First-principles data

the strontium germanide Sr$_5$Ge$_3$ (I4/mcm) was studied in r2SCAN meta-GGA, where its calculated electronic band gap equals 0.00 eV.

the barium cadmium antimonide BaCdSb$_2$ (I4/mmm) was studied in r2SCAN, from the optical spectrum, where its ħω_p (Drude) equals 3.31 eV.

Within rev-vdW-DF2, SrPtN (P42/mmc) is found to have a net magnetization of 0.00 μB per atom.

Within r2SCAN meta-GGA, Ag3In(CN)6 (P-31m) is found to have a mass per unit volume of 3.15 g/cc, a formation energy with respect to competing phases of 391 meV atom⁻¹ and an atomization energy per atom of 4.97 eV/atom.

the Zr-Ir compound Zr$_2$Ir (I4/mcm) (wavelength: 633, thickness: 10) was studied in r2SCAN meta-GGA, where its b* color value (+ yellow, − blue) equals 5, its CIELAB chroma equals 5, its solar absorptance of a flat surface equals 39 %, its light transmittance τ$_v$ of a layer of thickness 10 nm under daylight illumination equals 21 %, its width of the photon-energy range with indefinite permittivity equals 0.00 eV and its absolute reflectance anisotropy between polarizations at 633 nm equals 2 points.

Within r2SCAN+rVV10, lithium calcium silicate (Li$_2$CaSiO$_4$) (I-42m) is found to have an asymmetry parameter of the electric field gradient at the lithium site of 0.00 and a C$_Q$(⁷Li) of 0.286 MHz.

Within r2SCAN meta-GGA, CALYO (CaYAlO$_4$) (I4mm) is found to have an ε$_s$ of 23.7. Measurements on CaYAlO4 (I4/mmm) find a static permittivity of 18.9 (ceramic, microwave frequency (GHz)).

antiperovskite rubidium auride oxide (Pm-3m) was studied in r2SCAN+rVV10, where its volume per atom equals 32.4 Å³ per atom. When Rb3AuO (Pm-3m) is measured, the volume is 33.29 Å³/atom (diffraction).

the Pd-Hg-Pb compound Pd$_9$Hg$_2$Pb (I4mm) was studied in r2SCAN meta-GGA, where its width of the photon-energy range with indefinite permittivity equals 0.00 eV, its CIELAB chroma equals 4, its color coordinate L* equals 82, its a* value equals 2, its b* color value (+ yellow, − blue) equals 3 and its lowest plasma energy ħω_p over all polarisations equals 3.31 eV.

the aluminum tin oxide Al$_2$SnO$_4$ (Ama2) was studied in the Bethe-Salpeter equation (on r2SCAN's bands), where its BSE-calculated electron–hole binding energy of the lowest-lying spin-singlet exciton equals 0.691 eV, its energy of the first bright exciton relative to the lowest singlet exciton equals 0.000 meV, its offset above S$_1$ of the lowest singlet exciton that is not optically dark equals 0.000 meV, its total oscillator strength of the first bright excitonic transition equals 3.00 per nm³, its f$_{osc}$ (first bright exciton, optimal polarization) equals 9.0 per nm³ and its energy of the lowest singlet exciton relative to the lowest triplet equals 928.5 meV.

the Mg-Rh-Pt compound Mg$_2$RhPt (Fm-3m) was studied in DFT (PBEsol), where its volume per atom equals 14.9 Å³ per atom.

the niobium molybdenum tin silicide Nb$_3$Mo$_3$SnSi (R3) was studied in r2SCAN+rVV10, where its width of the photon-energy range with indefinite permittivity equals 0.00 eV, its CIELAB chroma equals 2, its color coordinate L* equals 81, its a* value equals 0.00, its b* color value (+ yellow, − blue) equals 2 and its lowest plasma energy ħω_p over all polarisations equals 3.02 eV.

Sb(OH)F$_2$ (Cc) was studied in r2SCAN meta-GGA, where its volume per atom equals 14.1 Å³ per atom.

Ca2Ni2CN (P4/mmm) was studied in r2SCAN+rVV10, from the Fermi surface, where its mean intraband plasma frequency equals 4.94 eV.

Within r2SCAN with independent particles and HSE06's gap, at 589 nm, the strontium copper oxide SrCu$_2$O$_2$ (I4$_1$/amd) (gap: HSE06, wavelength: 589, thickness: 500) is found to have a n at 589 nm (for ħω < direct E$_g$) of 2.35 and a double refraction at 589 nm (if that is longer than the direct-gap wavelength) of 0.078.

Within r2SCAN meta-GGA, calcium metaantimonate (CaSb$_2$O$_6$) (P6$_3$/mcm) is found to have an electron density-of-states effective mass of 0.44 m_0, a lightest principal electron mass of 0.41 m_0, a maximum directional electron effective mass of 0.54 m_0, a vertical energy gap from the conduction band edge to the next band up of 1.06 eV, a valence-band DOS effective mass of 4.27 m_0 and an effective hole mass m$_h$* along the direction of smallest mass of 1.10 m_0.

Within DFT (PBEsol), TiNbGaC (P63mc) is found to have an electrical resistivity anisotropy ratio (max/min) of 1.17, a smallest principal value of the phonon-limited resistivity tensor at 300 K of 19.27 μΩ·cm and a ρ(300 K) for 8 nm × 8 nm wire of 33.2 μΩ·cm.

Within r2SCAN meta-GGA, the cadmium tin bromide Cd$_2$SnBr$_6$ (P-31m) is found to have a mass per unit volume of 4.86 g/cc, a formation energy with respect to competing phases of 36 meV atom⁻¹ and an atomization energy per atom of 2.44 eV/atom.

Within r2SCAN+rVV10, Tl$_3$I$_2$Br (Cmmm) is found to have an electron density-of-states effective mass of 0.37 m_0, a lightest principal electron mass of 0.30 m_0, a maximum directional electron effective mass of 0.42 m_0, a vertical energy gap from the conduction band edge to the next band up of 0.76 eV, a valence-band DOS effective mass of 1.16 m_0 and an effective hole mass m$_h$* along the direction of smallest mass of 0.24 m_0.

Within HSE06 hybrid DFT, TaHS2 (P63/mmc) is found to have a calculated electronic band gap of 2.65 eV.

Within r2SCAN+D4, CuAuH2Se2 (P2/c) is found to have a lowest zone-centre optical mode frequency of 21 cm^-1 and a top of the phonon spectrum at Γ with the LO–TO correction applied of 1917 cm^-1.

Within r2SCAN meta-GGA, the thorium titanium oxide ThTiO$_4$ (I4$_1$/a) is found to have a volume per atom of 13.1 Å³ per atom.

the lead indium chloride PbInCl$_3$ (R3c) was studied in r2SCAN meta-GGA, where its volume per atom equals 31.7 Å³ per atom.

Within r2SCAN+rVV10, S$_3$Br (P-1) is found to have a net magnetization of 0.00 μB per atom.

beta-silver cadmium iodide (I-42m) was studied in r2SCAN+rVV10, where its ε$_s$ equals 6.4.

Within PBEsol, of the electrons alone, at long wavelengths, Li2O (Fm-3m) is found to have a real part of the refractive index of 1.716 and a refractive index anisotropy (Δn) of 0.000. Experimentally, Li2O (Fm-3m) has a refractive index of 1.644 (at 589 nm, handbook value).

Within DFT (PBE), the zirconium gallium hydride Zr$_3$GaH (Pm-3m) is found to have a mass per unit volume of 6.77 g/cc, a formation energy with respect to competing phases of 39 meV atom⁻¹, an atomization energy per atom of 5.11 eV/atom and an electronic DOS g(E$_F$) of 0.67 per eV per atom.

KSnAs (P63mc) was studied in r2SCAN+rVV10, where its calculated Kane parameter E$_p$ for the transition across the lowest direct bandgap equals 1.99 eV and its calculated offset of the absorption edge above E$_g$ equals 0.41 eV.

Within HSE06 hybrid DFT, the sodium lithium molybdenum oxide NaLi$_3$MoO$_5$ (Cc) is found to have a calculated min. direct gap of 4.49 eV.

Cd(OCN)$_2$ (P-3m1) was studied in r2SCAN+rVV10 (remark: without LO-TO splitting), where its maximum zone-center phonon frequency (no LO-TO splitting) equals 2341 cm^-1.

Within DFT (PBEsol), TiBH (R-3m) is found to have a smallest principal value of the phonon-limited resistivity tensor at 300 K of 7.88 μΩ·cm, an electrical resistivity anisotropy ratio (max/min) of 1.12, a phonon-limited electrical resistivity at 77 K from the Ziman formula of 0.39 μΩ·cm, a phonon-limited TCR at 300 K of 0.51 % per K, a τ$_{Drude}$(300 K) of 46.4 fs and a Drude plasma frequency ω$_p$ from PBEsol of 3.59 eV.

Within r2SCAN meta-GGA, the sodium rhodium hydride Na$_2$RhH$_3$ (Immm) is found to have an electron-phonon resistivity at 300 K of 8.9 μΩ·cm.